{"formula": "chalcopyrite AgGaTe2", "case": "Ag-site W (WAg), 1 in 8", "xc": "PBEsol", "substitution energy [eV]": 3.88}
{"formula": "Ta3WRu2", "sg": "P4/mmm", "case": "neutral Ta vacancy (VTa) (8-fold site), 24-atom cell, from the pure elements", "xc": "HSE06", "remark": "doubtful: it includes the strain energy of another functional's geometry", "formation energy [eV]": 1.71}
{"formula": "(001)-oriented LaPd4Ge2 surface", "sg": "P4_2/mnm", "case": "3.9 Å film", "xc": "r²SCAN", "work function [eV]": 4.03}
{"formula": "(0001)-oriented PtPd3Bi8 surface", "sg": "R-3", "case": "7.8 Å film", "xc": "HISS", "work function [eV]": 4.27}
{"formula": "Mg8Ag2In", "sg": "Imm2", "case": "Sn substituting for In, 1 in 4", "xc": "mTASK", "density of states within about 0.4 eV of the Fermi level [states/eV per atom]": 0.256}
{"formula": "GeSH2", "sg": "Cm", "case": "neutral H vacancy (VH) (site 1 of 2), 36-atom cell, from the pure elements", "xc": "rVV10", "formation energy [eV]": 1.12}
{"formula": "Ba4Pd4LiAg3Zn4", "sg": "R3m", "xc": "PET-OMat-S (machine-learned potential)", "elastic Debye temperature [K]": 181.4}
{"formula": "Au6Ag2Zn3", "sg": "C2/m", "case": "(001) surface, 10.3 Å film", "xc": "r²SCAN", "work function [eV]": 4.61}
{"formula": "MoNi5", "sg": "F-43m", "case": "Mo-site W (WMo), 1 in 4", "xc": "HSE06", "substitution energy [eV]": -0.17}
{"formula": "CaCu4Zn4", "case": "slab model of the (101) surface, about 11 Å thick (on the ordered crystal's own axes), with Mn for the outermost Cu", "xc": "HSE06", "magnetic moment [μB/atom]": 0.34}
{"formula": "PdSe", "sg": "P6_3/mmc", "experiment": "PdSe (B34, P42/m): band gap 0.2 eV (polycrystal, thermal gap, n-type)", "xc": "PBEsol", "calculated band gap [eV]": 0.00}
{"formula": "FrAlPo2", "sg": "C2/c", "case": "(100) surface, 11.2 Å film", "xc": "r²SCAN", "calculated band gap [eV]": 1.69}
{"formula": "In2Sn7", "sg": "P-31m", "case": "(10-10) surface, 19.7 Å film", "xc": "HSE06", "work function [eV]": 3.98}
{"formula": "ordered Ge3.5Si1.5C3", "sg": "Cm", "xc": "MACE-MPA-0 (machine-learned potential)", "shear modulus (Hill average) [GPa]": 52.59, "Young's modulus (Hill average) [GPa]": 139.5, "Poisson's ratio (Hill average)": 0.327, "Vickers hardness (empirical estimate) [GPa]": 7.942}
{"formula": "Ta2W4Ga5B3", "sg": "C2", "xc": "SCAN+rVV10", "density of states within about 0.4 eV of the Fermi level [states/eV per atom]": 0.433}
{"formula": "SrCaAg", "sg": "I4mm", "xc": "optPBE-vdW", "formation energy [eV/atom]": -0.24}
{"formula": "MnAlGe", "sg": "Pnma", "experiment": "MnAlGe (P4/nmm): band gap 0 eV (metallic, no gap)", "xc": "HSE12", "calculated widest gap near the Fermi level [eV]": 2.147, "calculated gap between filled and empty levels [eV]": 2.147}
{"formula": "BeCd3TeSe3", "sg": "R3m", "xc": "HSE06", "shear modulus (Hill average) [GPa]": 21.05, "Young's modulus (Hill average) [GPa]": 55.75, "energy of mixing from BeCd3Se4 and BeCd3Te4 in the P-43m structure [meV/atom]": 13.68, "Poisson's ratio (Hill average)": 0.324, "longitudinal speed of sound in a polycrystal [km/s]": 3.843, "transverse speed of sound in a polycrystal [km/s]": 1.961}
{"formula": "SrInAlS4", "sg": "P4/nbm", "xc": "PBEsol", "volume [Å³/atom]": 24.6}
{"formula": "(110)-oriented Pt5NiCu4 surface", "sg": "P4/mmm", "case": "5.8 Å film", "xc": "PBEsol", "calculated band gap [eV]": 0.00}
{"formula": "(100)-oriented BaPt2Al2 surface", "sg": "I4/mmm", "case": "8.5 Å film", "xc": "r²SCAN", "remark": "doubtful", "density of states within about 0.2 eV of the Fermi level [states/eV per atom]": 0.459}
{"formula": "(100)-oriented ordered Cd0.2Hg0.2Zn0.6Se surface", "sg": "Imm2", "case": "6.2 Å film", "xc": "LDA", "calculated band gap [eV]": 1.21}
{"formula": "MgLa9Sn2", "sg": "P4/mmm", "case": "neutral Mg on the La site (MgLa) (site 2 of 4), 24-atom cell", "xc": "PBEsol", "density of states within about 0.4 eV of the Fermi level [states/eV per atom]": 1.227}
{"formula": "Ba3Sr4O7", "sg": "Immm", "case": "Sr-site Ca (CaSr) (site 2 of 2), 1 in 8", "xc": "CAM-B3LYP", "calculated widest gap near the Fermi level [eV]": 7.032, "calculated gap between filled and empty levels [eV]": 7.032}
{"formula": "rock-salt InAs", "sg": "Fm-3m", "case": "In-site Na (NaIn), 1 in 16", "xc": "r²SCAN", "density of states within about 0.4 eV of the Fermi level [states/eV per atom]": 0.521}
{"formula": "Mo2Ge3", "sg": "C2/m", "case": "neutral Ge vacancy (VGe) (site 3 of 3), 30-atom cell", "xc": "PBEsol+DMFT", "largest lasting moment of a d shell in the paramagnet [μB]": 0.148, "largest instantaneous moment of a d shell [μB]": 1.773}
{"formula": "rhombohedral perovskite BiAlO3", "case": "Al-site Cu (CuAl), 1 in 8", "xc": "LC-ωPBE", "remark": "doubtful", "calculated widest gap near the Fermi level [eV]": 6.607}
{"formula": "(100)-oriented ordered RbCl0.8I0.2 surface", "sg": "C2/m", "case": "6.8 Å film", "xc": "HSE12s", "calculated band gap [eV]": 4.21}
{"formula": "ZnIn2SSe3", "sg": "P1", "case": "Se-site Sb (SbSe) (site 2 of 3), 1 in 15", "xc": "r²SCAN", "substitution energy [eV]": 1.97}
{"formula": "Ti2TaZn6", "sg": "P6/mmm", "case": "neutral Ti vacancy (VTi), 27-atom cell", "xc": "PBEsol", "density of states within about 0.4 eV of the Fermi level [states/eV per atom]": 0.677}
{"formula": "(110)-oriented L21 ScPt2In surface", "case": "6.9 Å film", "xc": "PBEsol", "remark": "doubtful", "density of states within about 0.2 eV of the Fermi level [states/eV per atom]": 0.544}
{"formula": "HfOsP", "sg": "P31m", "case": "neutral P vacancy (VP) (next to 3 Hf and 6 Os), 27-atom cell, from the pure elements", "xc": "r²SCAN", "formation energy [eV]": 0.85}